WP (space group P-6m2); PET-OMAD-S (machine-learned potential); atomic volume: 14 Å³ per atom [measured: WP (Pnma): volume 14.39 Å³/atom (diffraction)]